a learned potential, on a structure that the potential relaxed and DFT didn't gives CdHf2O5 (P21/c) an equilibrium volume V0 from ML force field relaxation only (no DFT relaxation) of 10.90 Å³ per atom, a formation energy from a machine-learning potential on its own relaxed structure without DFT relaxation of -3.183 eV atom⁻¹ and a ΔE_MLIP vs. competing phases (MLIP-relaxed, not DFT-relaxed) of 74 meV per atom.
a learned potential, on a structure that the potential relaxed and DFT didn't gives magnesium phosphide (R-3c) an equilibrium volume V0 from ML force field relaxation only (no DFT relaxation) of 20.49 Å³ per atom, a formation energy from a machine-learning potential on its own relaxed structure without DFT relaxation of -0.749 eV atom⁻¹ and a ΔE_MLIP vs. competing phases (MLIP-relaxed, not DFT-relaxed) of 67 meV per atom. Experiment gives Mg3P2 (Ia-3) a formation enthalpy of -0.962 eV/atom (298 K). Experiment gives Mg3P2 (Pn-3m) a volume of 20.75 Å³/atom (diffraction).
a learned potential, on a structure that the potential relaxed and DFT didn't gives bismuth niobate (P6_3) an equilibrium volume V0 from ML force field relaxation only (no DFT relaxation) of 17.49 Å³ per atom, a formation energy from a machine-learning potential on its own relaxed structure without DFT relaxation of -2.042 eV atom⁻¹ and a ΔE_MLIP vs. competing phases (MLIP-relaxed, not DFT-relaxed) of 198 meV per atom. Experimentally, BiNbO4 (P-1) has a volume of 13.55 Å³/atom (diffraction).
a learned potential, on a structure that the potential relaxed and DFT didn't gives AlH3O6Y2 (P2_1) an equilibrium volume V0 from ML force field relaxation only (no DFT relaxation) of 9.73 Å³ per atom, a formation energy from a machine-learning potential on its own relaxed structure without DFT relaxation of -2.722 eV atom⁻¹ and a ΔE_MLIP vs. competing phases (MLIP-relaxed, not DFT-relaxed) of 140 meV per atom.
a learned potential, on a structure that the potential relaxed and DFT didn't gives BiCs2Cu3F11 (Cm) an equilibrium volume V0 from ML force field relaxation only (no DFT relaxation) of 16.83 Å³ per atom, a formation energy from a machine-learning potential on its own relaxed structure without DFT relaxation of -2.246 eV atom⁻¹ and a ΔE_MLIP vs. competing phases (MLIP-relaxed, not DFT-relaxed) of 30 meV per atom.
a learned potential, on a structure that the potential relaxed and DFT didn't gives B4CSc3 (C2/m) an equilibrium volume V0 from ML force field relaxation only (no DFT relaxation) of 10.46 Å³ per atom, a formation energy from a machine-learning potential on its own relaxed structure without DFT relaxation of -0.782 eV atom⁻¹ and a ΔE_MLIP vs. competing phases (MLIP-relaxed, not DFT-relaxed) of 40 meV per atom.
a learned potential, on a structure that the potential relaxed and DFT didn't predicts that Fe4La2O9 (Pbam) has an equilibrium volume V0 from ML force field relaxation only (no DFT relaxation) of 13.44 Å³ per atom, a formation energy from a machine-learning potential on its own relaxed structure without DFT relaxation of -2.361 eV atom⁻¹ and a ΔE_MLIP vs. competing phases (MLIP-relaxed, not DFT-relaxed) of 140 meV per atom.
a learned potential, on a structure that the potential relaxed and DFT didn't predicts that metaboric acid (P4_1) has an equilibrium volume V0 from ML force field relaxation only (no DFT relaxation) of 6.72 Å³ per atom, a formation energy from a machine-learning potential on its own relaxed structure without DFT relaxation of -2.047 eV atom⁻¹ and a ΔE_MLIP vs. competing phases (MLIP-relaxed, not DFT-relaxed) of 75 meV per atom. In the lab, HBO2 (P21/c) shows a volume of 8.87 Å³/atom (diffraction). In the lab, HBO2 (phase not stated) shows a formation enthalpy of -794.25 kJ/mol (298.15 K).
a learned potential, on a structure that the potential relaxed and DFT didn't gives disilicon dinitride oxide (R-3m) an equilibrium volume V0 from ML force field relaxation only (no DFT relaxation) of 10.37 Å³ per atom, a formation energy from a machine-learning potential on its own relaxed structure without DFT relaxation of -1.691 eV atom⁻¹ and a ΔE_MLIP vs. competing phases (MLIP-relaxed, not DFT-relaxed) of 158 meV per atom. As measured, Si2ON2 (Cmc21) has a volume of 11.82 Å³/atom (diffraction) and a formation enthalpy of -888 kJ/mol (powder, 298.15 K, Knudsen-cell mass spectrometry).
a learned potential, on a structure that the potential relaxed and DFT didn't gives Al2Ni2ScSi (P6_3/mmc) an equilibrium volume V0 from ML force field relaxation only (no DFT relaxation) of 14.10 Å³ per atom, a formation energy from a machine-learning potential on its own relaxed structure without DFT relaxation of -0.559 eV atom⁻¹ and a ΔE_MLIP vs. competing phases (MLIP-relaxed, not DFT-relaxed) of 177 meV per atom.
a learned potential, on a structure that the potential relaxed and DFT didn't gives CuLi5O8Sb2 (P2) an equilibrium volume V0 from ML force field relaxation only (no DFT relaxation) of 9.63 Å³ per atom, a formation energy from a machine-learning potential on its own relaxed structure without DFT relaxation of -1.889 eV atom⁻¹ and a ΔE_MLIP vs. competing phases (MLIP-relaxed, not DFT-relaxed) of 64 meV per atom.
a learned potential, on a structure that the potential relaxed and DFT didn't predicts that As2GeS (Pmmn) has an equilibrium volume V0 from ML force field relaxation only (no DFT relaxation) of 21.53 Å³ per atom, a formation energy from a machine-learning potential on its own relaxed structure without DFT relaxation of -0.173 eV atom⁻¹ and a ΔE_MLIP vs. competing phases (MLIP-relaxed, not DFT-relaxed) of 24 meV per atom.
a learned potential, on a structure that the potential relaxed and DFT didn't gives Fe2Nb (Imma) an equilibrium volume V0 from ML force field relaxation only (no DFT relaxation) of 13.48 Å³ per atom, a formation energy from a machine-learning potential on its own relaxed structure without DFT relaxation of 0.195 eV atom⁻¹ and a ΔE_MLIP vs. competing phases (MLIP-relaxed, not DFT-relaxed) of 253 meV per atom. In experiments on Fe2Nb (P63/mmc), the formation enthalpy is -61.505 kJ/mol (298 K).
a learned potential, on a structure that the potential relaxed and DFT didn't gives AsNiZn (F-43m) an equilibrium volume V0 from ML force field relaxation only (no DFT relaxation) of 14.71 Å³ per atom, a formation energy from a machine-learning potential on its own relaxed structure without DFT relaxation of -0.283 eV atom⁻¹ and a ΔE_MLIP vs. competing phases (MLIP-relaxed, not DFT-relaxed) of 11 meV per atom.
a learned potential, on a structure that the potential relaxed and DFT didn't predicts that BiSc3Te6 (R-3) has an equilibrium volume V0 from ML force field relaxation only (no DFT relaxation) of 31.93 Å³ per atom, a formation energy from a machine-learning potential on its own relaxed structure without DFT relaxation of -1.042 eV atom⁻¹ and a ΔE_MLIP vs. competing phases (MLIP-relaxed, not DFT-relaxed) of 65 meV per atom.
a learned potential, on a structure that the potential relaxed and DFT didn't predicts that Cu2O5Y2 (P4_2/m) has an equilibrium volume V0 from ML force field relaxation only (no DFT relaxation) of 11.69 Å³ per atom, a formation energy from a machine-learning potential on its own relaxed structure without DFT relaxation of -2.512 eV atom⁻¹ and a ΔE_MLIP vs. competing phases (MLIP-relaxed, not DFT-relaxed) of 44 meV per atom. As measured, Cu2O5Y2 (Pna21) has a volume of 13.14 Å³/atom (diffraction) and a formation enthalpy of -2210 kJ/mol (powder, 298.15 K).